Calculated properties

Experimentally, unstrained RuSi (FeSi type, P213) has a density of 8.25 g/cm³. Calculations on FeSi-type RuSi [P213] (+1.5% biaxial strain in the (001) plane) with PBEsol yield a mass density of 8.197 g cm⁻³, a mean distance to the closest neighbouring atom of 2.385 Å, a minimum first-shell distance around Ru of 2.385 Å, a maximum first-shell Ru–neighbour separation r_max of 2.897 Å and a strain perpendicular to the (001) plane of -1.504 %.
With PBE, we obtain for SrPbCl4 [R-3m, no. 166] (remark: doubtful) a hole effective mass mh* harmonically averaged over directions of 1.131 m_e.
Calculations on ScGaAl2P4 [P4/mmm, no. 123] (+1% biaxial strain in the (001) plane) with MACE-MPA-0 (machine-learned potential) yield a strain-induced change in total energy of 2.267 meV/atom and a mean in-plane stress (negative in compression) of 2.051 GPa.
Calculations on CuIn4GaS8 [F-43m, no. 216] (-1% biaxial strain in the (111) plane) with PBE yield a cell length a of 10.65 Å, a mass density of 4.664 g cm⁻³, a mean distance to the closest neighbouring atom of 2.420 Å, a minimum first-shell distance around Cu of 2.327 Å, a maximum first-shell Cu–neighbour separation r_max of 2.338 Å and a strain perpendicular to the (111) plane of 0.727 %.
Calculations on Co2SiGe [P4/mmm, no. 123] (+1% uniaxial strain along [110]) with vdW-DF2 yield a density of states within about 0.2 eV of the Fermi energy of 0.753 states/eV per atom, an average electron speed at the Fermi level of 3.024 10⁵ m/s, a spin polarisation of the electronic states near the Fermi level of -51.13 % and a highest spin magnetic moment among all atomic sites of 0.643 μB.
As measured, Si0.5Ge0.5 (alloy, amorphous) has an optical gap of 1.43 eV (film, hydrogenated a-Si,Ge:H, about 50 at.% Ge, magnetron sputtered, Tauc plot). With GFN1-xTB (tight binding), we obtain for SiGe [C2/m, no. 12] a calculated band gap of 0.35 eV.
In the lab, LaTaO4 (Cmc21) shows a volume of 13.61 Å³/atom (diffraction). With PBE, we obtain for LaTaO4 [P-4m2, no. 115] a cell volume per atom of 12.8 Å3/atom.
With rev-vdW-DF2, we obtain for SnMgS2 [P4mm, no. 99] a mass density of 3.520 g cm⁻³, a mean distance to the closest neighbouring atom of 2.552 Å, a cell length a of 4.908 Å, a unit-cell parameter c of 4.056 Å and an avg. NN distance at the Mg site (4 neighbors) of 2.471 Å.